{"compound": "La2PAs", "space_group": "R-3m", "method": "DFT (PBEsol)", "energy of formation [eV per atom]": -1.5}
{"compound": "Ag3Ga", "space_group": "Pm-3m", "system": "(111) biaxial strain, ε = +1.6%", "method": "hybrid DFT (HSE06)", "lowest optical phonon at the zone centre (negative if imaginary) [cm⁻¹]": 76.77}
{"compound": "Ti2FeH2", "space_group": "I4/mmm", "method": "hybrid DFT (HSE06)", "bulk modulus [GPa]": 186}
{"compound": "Ra4Sr2Se5S", "space_group": "C2/m", "method": "DFT (PBEsol)", "remark": "doubtful", "hole mass (harmonic mean over directions) [m_e]": 0.455}
{"compound": "silver zinc phosphate", "space_group": "I-4", "system": "(001) biaxial strain, ε = -1.6%", "method": "DFT (r2SCAN)", "volume [Å³ per atom]": 14, "experiment": "unstrained AgZnPO4 (P21/c): volume 14.08 Å³/atom (296 K, diffraction)"}
{"compound": "silicon(IV) sulfide", "space_group": "P3221", "system": "external pressure of 3 GPa", "method": "HISS", "computed smallest direct gap [eV]": 3.992}
{"compound": "BaGa2Ge2", "space_group": "I4/mmm", "method": "hybrid DFT (HSE06)", "density of states within about 0.2 eV of the Fermi level [states/eV per atom]": 0.266, "shear modulus (Hill average) [GPa]": 14.24, "Young's modulus (Hill average) [GPa]": 38.72, "elastic constant C11 [GPa]": 66.11, "elastic constant C12 [GPa]": 43.09, "elastic constant C13 [GPa]": 37.44}
{"compound": "MgZnPbSnSe4", "space_group": "P2/m", "system": "same cell size and shape as MgZnPbSnS4", "method": "BEEF-vdW", "density of states within about 0.2 eV of the Fermi level [states/eV per atom]": 0.061}
{"compound": "Ti3Cu4", "space_group": "I4/mmm", "system": "uniaxial strain ε = -0.5% along [001]", "method": "EAM (force field)", "remark": "doubtful: it relaxed to a cell whose proportions differ from the given one's by over 8%", "energy relative to the unstrained cell [meV/atom]": -0.018, "uniaxial stress, positive in tension [GPa]": -0.197}
{"compound": "ScAgTe2", "space_group": "P-3m1", "method": "DFT (LDA)", "volume [Å³ per atom]": 24}
{"compound": "BiSb3O8", "space_group": "C2", "method": "r2SCAN+D3(BJ)-ATM", "mean electronic relative permittivity": 4.889, "long-wavelength refractive index (mean over directions)": 2.211}
{"compound": "indium(III) phosphate", "space_group": "Cmcm", "system": "same cell size and shape as BiPO4", "method": "DFT (r2SCAN)", "static permittivity": 38}
{"compound": "Ru3As7P5", "space_group": "P1", "method": "DFT (r2SCAN)", "lattice constant a [Å]": 4.919, "lattice constant b [Å]": 7.487, "lattice constant c [Å]": 7.851, "density [g/cm³]": 6.176, "mean distance to the nearest neighbour [Å]": 2.308, "shortest distance from P to its first shell of neighbours [Å]": 2.281}
{"compound": "scandium orthoniobate", "space_group": "C2/m", "system": "(001) biaxial strain, ε = +0.8%", "method": "r2SCAN+D3(BJ)-ATM", "energy relative to the unstrained cell [meV/atom]": 1.960, "mean in-plane stress, positive in tension [GPa]": 2.836}
{"compound": "Ra2CdSeO6", "space_group": "Fm-3m", "method": "DFT (r2SCAN)", "remark": "without LO-TO splitting", "top optical phonon [cm⁻¹]": 645}
{"compound": "zirconium orthosilicate", "space_group": "I41/amd", "system": "(110) biaxial strain, ε = +3%", "method": "DFT (r2SCAN)", "remark": "without LO-TO splitting", "top optical phonon [cm⁻¹]": 966, "experiment": "unstrained ZrSiO4 (zircon, tetragonal, I41/amd): highest zone-centre phonon 1008 cm⁻¹ (Raman spectroscopy)"}
{"compound": "K2LiAs", "space_group": "R3m", "method": "PET-OMat-S (machine-learned potential)", "remark": "doubtful: it relaxed to a cell whose proportions differ from the given one's by over 8%", "lowest optical phonon at the zone centre (negative if imaginary) [cm⁻¹]": 100.9}
{"compound": "Sn3Ge5", "space_group": "Pmm2", "method": "DFT (LDA)", "remark": "without LO-TO splitting", "top optical phonon [cm⁻¹]": 262}
{"compound": "Mg2ScAu", "space_group": "P4mm", "method": "DFT (LDA)", "computed band gap [eV]": 0.0}
{"compound": "Mn4Pd3Pt", "space_group": "P4/mmm", "method": "PET-OMat-S (machine-learned potential)", "remark": "not the ground state", "shear modulus (Hill average) [GPa]": 43.18, "Young's modulus (Hill average) [GPa]": 115.6, "elastic constant C11 [GPa]": 163.5, "elastic constant C12 [GPa]": 74.11, "elastic constant C13 [GPa]": 116.5, "elastic constant C33 [GPa]": 145.7}
{"compound": "manganese(II) hexafluorotitanate", "space_group": "Fm-3m", "system": "+2% [111] uniaxial strain, lateral dimensions fixed", "method": "MS-B86bl", "largest spin moment on one atom [μB]": 4.635, "energy relative to the unstrained cell [meV/atom]": 1.256, "uniaxial stress, positive in tension [GPa]": 1.780}
{"compound": "Zr3IrRhNiAl3", "space_group": "P-6", "method": "SOGGA", "density of states within about 0.2 eV of the Fermi level [states/eV per atom]": 0.472}
{"compound": "In2AlGaSe4", "space_group": "P1", "system": "(001) biaxial strain, ε = +1.6%", "method": "DFT (PBEsol)", "lattice constant a [Å]": 6.264, "lattice constant b [Å]": 6.380, "lattice constant c [Å]": 6.795, "density [g/cm³]": 5.077, "mean distance to the nearest neighbour [Å]": 2.571, "shortest distance from Ga to its first shell of neighbours [Å]": 2.427}
{"compound": "Al5C3N", "space_group": "P63mc", "method": "PET-OMAD-S (machine-learned potential)", "volume [Å³ per atom]": 11, "experiment": "volume 11.22 Å³/atom (diffraction)"}
{"compound": "CoPd2Al3", "space_group": "P4/mmm", "method": "WC", "density of states within about 0.4 eV of the Fermi level [states/eV per atom]": 0.421, "spin polarisation near the Fermi level [%]": 4.47, "largest spin moment on one atom [μB]": 0.463}
{"compound": "Hf2TaN", "space_group": "Cmmm", "method": "DFT (PBEsol)", "remark": "doubtful", "mean Fermi velocity [10⁵ m/s]": 4.030}
{"compound": "Ca3In2Al", "space_group": "Cmmm", "method": "DFT (LDA)", "computed band gap [eV]": 0.0}
{"compound": "TiZrSn2P2", "space_group": "P4mm", "method": "DFT (LDA)", "remark": "doubtful: it includes the strain energy of another functional's geometry", "energy of formation [eV per atom]": -0.4}
{"compound": "KMgPCl6", "space_group": "P312", "system": "(10-10) biaxial strain, ε = +1.2%", "method": "DFT (r2SCAN)", "lowest optical phonon at the zone centre (negative if imaginary) [cm⁻¹]": 39.84, "mean electronic relative permittivity": 3.066, "long-wavelength refractive index (mean over directions)": 1.751}
{"compound": "SrAg2SnGe", "space_group": "Imm2", "method": "HISS", "volume [Å³ per atom]": 23}
{"compound": "Zn5Se3STe", "space_group": "Cm", "method": "DFT (PBEsol)", "mean distance from Se to its 4 nearest neighbours [Å]": 2.446, "mean distance from S to its 4 nearest neighbours [Å]": 2.350}
{"compound": "Zr2MoAu", "space_group": "Fm-3m", "method": "r2SCAN-L", "energy of formation [eV per atom]": -0.2}